When Ba2PdPtCu6 [R-3m] is calculated with r2SCAN, the N_5d(EF) of Ba in states/(eV·Ba atom) is 0.075, the N_4d(EF) of Pd in states/(eV·Pd atom) is 0.040, the N_5d(EF) of Pt in states/(eV·Pt atom) is 0.050 and the N_3d(EF) of Cu in states/(eV·Cu atom) is 0.023.
We ran r2SCAN on La2ScAu2 [P4/mbm] and found that its total ms (with SOC) is 0.24 μB per formula unit.
We ran r2SCAN on Cu4AuIn [F-43m, cubic] (remark: metallic, and in good metals electrons carry most of the heat) and found that its electronic thermal conductivity from the Wiedemann–Franz law at room temperature is 74 W/(m K), its B/G ratio is 4.36, its P-wave velocity VP is 3.95 km s⁻¹, its S-wave velocity VS is 1.66 km s⁻¹, its average sound velocity is 1.87 km s⁻¹, its Debye temperature is 231 K and its κL,min is 0.70 W/(m K).
We ran r2SCAN+U on Cs2TlV3F12 [P-1, triclinic] and found that its net magnetization is 0.33 μ_B/atom.
We ran r2SCAN on TiRh6In5 [Cmmm, orthorhombic] and found that its C11 is 263 GPa, its C12 is 114 GPa, its C13 is 158 GPa, its C22 is 263 GPa, its C23 is 155 GPa and its C33 is 213 GPa.
We ran r2SCAN on NbPtGa2 [P4/mmm, tetragonal] and found that its Ga 4p orbital occupancy per atom is 2.1 and its centroid of the occupied Ga 4p PDOS (EF = 0) is -4.21 eV.
When lanthanum scandium borate [C2/c, monoclinic] is calculated with r2SCAN, the energy separation between the two highest valence bands is 0.00 eV.
We ran r2SCAN on La3FeGa3Ge2 [P-62m, hexagonal] and found that its Ge quadrupolar coupling constant CQ (absolute value) is 64.0 MHz and its Ge NQR frequency ν_NQR (highest line) is 10.7 MHz.
Measurements on Sr2Sn (Pnma) find a volume of 37.95 Å³/atom (diffraction). We ran r2SCAN on Sr2Sn [Fm-3m] and found that its volume per atom is 42.8 Å³ per atom.
We ran r2SCAN on Ca5Cu [C2/m, monoclinic] and found that its Cu 3d orbital occupancy per atom is 9.9 and its centroid of the occupied Cu 3d PDOS (EF = 0) is -2.80 eV.
When GaSbO3 [Pcca] is calculated with r2SCAN with spin–orbit coupling, the spin splitting ΔEVB is 0.00 meV, the spin-splitting coefficient αVB is 0.00 eV Å, the magnitude of the conduction-band spin splitting is 0.00 meV and the coefficient α of the linear-in-k spin splitting in the conduction band is 0.00 eV Å.
We ran r2SCAN on K2TcBr2F4 [C2/m, monoclinic] and found that its net magnetization is 0.00 μ_B/atom.